Computed values

HSE06 gives WNiP in P-62m (-2.4% uniaxial strain along [0001]) a computed band gap Eg of 0.00 eV.

rVV10 gives C₃₂H₂₂Br₂O₂ in P1̄ (at 2 gigapascals) (remark: without LO-TO splitting) a highest optical phonon frequency at Γ of 3155 1/cm.

r2SCAN+SOC predicts that Zr₂WTi₂C₅ in R3m (R3m ordering, 12% unlike pairs) (remark: doubtful: it includes the strain energy of another functional's geometry) has an enthalpy of formation of -0.81 eV per atom.

HSE06+D3(BJ) gives C₃H₆O in P2₁/c (at 3 gigapascals) an effective mass of electrons of 2.54 m0.

HSE06 gives FePd2Cu in I4/mmm (spins up-down-up-down) a computed band gap Eg of 0.00 eV.

PBEsol gives LaSH in P6̄m2 a mean atomic volume of 17.6 Å³/atom.

LDA gives lithium orthoantimonate (Li₃SbO₄) in I4/mmm a computed direct gap Eg,dir of 2.437 eV.

GFN1-xTB (tight binding) predicts that W₂NbS₅Te in P3m1 has a stiffness matrix element C33 of 122.4 GPa, a stiffness matrix element C44 of 6.91 GPa and a ν_VRH of 0.313.

MACE-MPA-0 (machine-learned potential) predicts that Ni₆N in P3̄1m has a stiffness matrix element C44 of 76.43 GPa, a ν_VRH of 0.324, a longitudinal wave velocity of the polycrystalline aggregate of 6.143 km s⁻¹, a speed of sound (shear waves, polycrystal) of 3.138 km s⁻¹ and a Debye temperature derived from elastic moduli of 483.6 K.

r2SCAN+D3(BJ) predicts that GaAl2Se3 in C2/m has a mean atomic volume of 25.0 Å³/atom.

Experiment gives ZnSe (α, F-43m) a formation enthalpy of -164.5 kJ/mol (298.15 K, vapour pressure). r²SCAN gives rock-salt zinc selenide (remark: doubtful: it includes the strain energy of another functional's geometry) an enthalpy of formation of -0.52 eV per atom.

PBEsol predicts that LiIrNiGa in F-43m has a B0 of 174 GPa.

When YPo (Fm-3m) is measured, a = 6.251 Å (diffraction). PBEsol predicts that YPo in Fm3̄m has a mass per unit volume of 8.104 g/cm3, a mean nearest-neighbor separation of 3.125 Å, a lattice parameter along the a axis of 6.250 Å and an average distance from the Y site to its 6 nearest neighbors of 3.125 Å.

PBEsol predicts that Gd₃Pb₇ in Cmmm (lattice fixed to that of Gd₃Sn₇) has a B0 of 84 GPa.

PET-OMat-S (machine-learned potential) gives Fe₂Co₅Ni in I4/mmm an enthalpy of formation of -0.01 eV per atom.

r²SCAN predicts that TaW₂CN₂ in P3m1 has a near-Fermi-level density of states (DOS, window half-width ≈ 0.2 eV) of 0.322 states/eV per atom.